Benchmark for KLi6TaO6 (R-3m)

### Lattice constant c
| source | value | notes |
|---|---|---|
| r2SCAN | 7.188 Å | calculated |
| lab | 7.212 Å | experiment |

### Lattice constant a
| source | value | notes |
|---|---|---|
| r2SCAN | 8.191 Å | calculated |
| lab | 8.226 Å | experiment |